crystal; space group; system; theory; remark; result; observed
SrYPt2; Amm2, orthorhombic; -; GGA-PBEsol; -; "lowest zone-center optical phonon frequency (negative if imaginary) 67.49 1/cm; EPC constant λ 0.203; electron MFP at 300 K 12.22 nm"; -
BaSr2CaSe4; Cmmm; +1.5% biaxial strain in the (010) plane, other dimensions held; r²SCAN; -; "average nearest-neighbor distance 3.100 Å; minimum distance from Sr to its nearest neighbors 3.146 Å; maximum first-shell bond length around strontium 3.191 Å"; -
CdHg4S2Se3; Imm2, orthorhombic; -; GGA-PBEsol; -; E_f -0.27 eV/atom; -
PbAl2SnO6; Amm2, orthorhombic; -; SevenNet-l3i5 (machine-learned potential); -; atomic volume 11.7 A^3/atom; -
SrAg2S2; I4/mmm, tetragonal; -; GGA-PBEsol; -; "Voigt–Reuss–Hill shear modulus 19.16 GPa; E_Hill 52.64 GPa; elastic tensor component C11 116.2 GPa; elastic tensor component C12 49.10 GPa; elastic tensor component C13 44.36 GPa"; -
HfTiNbN3; I4mm, tetragonal; under 1.5 GPa; GGA-PBEsol; -; lowest zone-center optical phonon frequency (negative if imaginary) 132.8 1/cm; -
IrRhHgGa; F-43m, cubic; -; PET-OMAD-S (machine-learned potential); without LO-TO splitting; highest optical phonon frequency at Γ 181 1/cm; -
Co3NiSi8; Pm-3m; +3% biaxial strain in the (110) plane; HSE; -; calculated band-gap energy 0.00 eV; -
LuTeH; P-6m2, hexagonal; -; TM; doubtful; effective mass of electrons 0.30 m₀; -
ordered Si0.375Ge0.625; P-43m, cubic; -; PET-OMat-S (machine-learned potential); -; enthalpy of mixing ΔH_mix with respect to pure Fd-3m germanium and Fd-3m silicon 22.01 meV atom⁻¹; -
vanadium phosphide (VP); I4_1md, tetragonal; -; PET-OMat-S (machine-learned potential); -; lowest zone-center optical phonon frequency (negative if imaginary) 218.3 1/cm; -
ordered Ga0.5Al0.5As; Pmm2, orthorhombic; -; PET-OMAD-S (machine-learned potential); -; E_f -0.37 eV/atom; -
diyttrium carbide electride; R-3m, rhombohedral; (0001)-plane biaxial strain: -0.8%; LDA; -; "DOS near EF (about ±0.2 eV) 0.905 states/eV per atom; Fermi-surface average of vF 2.464 10⁵ m/s; strain energy per atom 1.582 meV atom⁻¹; mean in-plane stress (negative in compression) -1.587 GPa"; -
CaTlInBr4; Cm, monoclinic; -; optPBE-vdW; -; atomic volume 34.9 A^3/atom; -
Mg2ZnO3; I4/mmm, tetragonal; -; r²SCAN; -; calculated direct band gap 4.200 eV; -
half-Heusler TiPtGe; F-43m, cubic; under 3 GPa; evGW0@r²SCAN; -; calculated band-gap energy 1.40 eV; -
Rh3Ag2Sb; P-3m1, trigonal; (0001)-plane biaxial strain: -2.4%; HSE; -; "DOS near EF (about ±0.2 eV) 0.504 states/eV per atom; strain energy per atom 20.44 meV atom⁻¹; mean in-plane stress (negative in compression) -9.128 GPa"; -
Al2BSb3; I-4m2, tetragonal; -; GGA-PBEsol; -; atomic volume 25.3 A^3/atom; -
pyrite-type PtSb2; Pa-3; -2.25% biaxial strain in the (001) plane; LDA; -; "DOS near EF (about ±0.4 eV) 0.168 states/eV per atom; strain energy per atom 20.20 meV atom⁻¹; mean in-plane stress (negative in compression) -6.694 GPa"; -
tantalum diselenide (TaSe2); P6_3/mmc, hexagonal; -; r²SCAN; -; "DOS near EF (about ±0.2 eV) 0.559 states/eV per atom; intraband plasma frequency ωp (isotropic average) 4.028 eV; ab-plane unscreened plasma frequency 4.854 eV; Drude plasma energy ħω_p along the c axis 1.247 eV; direction-averaged resistivity scaling figure of merit (ρ0λ) 16.71 10⁻¹⁶ Ω m²; (ρλ)_ab 11.69 10⁻¹⁶ Ω m²"; plasma energy = 0.746 eV (single crystal, along c, polarised reflectivity)
SnPt2Se6; P-3m1; +1.5% biaxial strain in the (0001) plane; HSE06+D3(BJ); -; calculated band-gap energy 0.00 eV; -
MgCd3S2Te2; Fmm2, orthorhombic; -; r²SCAN; -; static dielectric constant κ 9.4; -
wurtzite-derived Mg2SbN3; Cmc2_1, orthorhombic; uniaxially strained by -2.4% along [001], zero transverse strain; r²SCAN; -; calculated band-gap energy 2.00 eV; -
Al2BiSe; R-3m, rhombohedral; -; r²SCAN; -; E_f -0.08 eV/atom; -